K2GeTe4 (P21/c): calculated and measured properties

Volume
- calculated, DFT (r2SCAN): 38.47 Å³/atom
- calculated, r2SCAN+rVV10: 36.69 Å³/atom
- calculated, hybrid DFT (HSE06): 39.55 Å³/atom
- calculated, HSEsol: 36.76 Å³/atom
- lab: 37.42 Å³/atom (diffraction)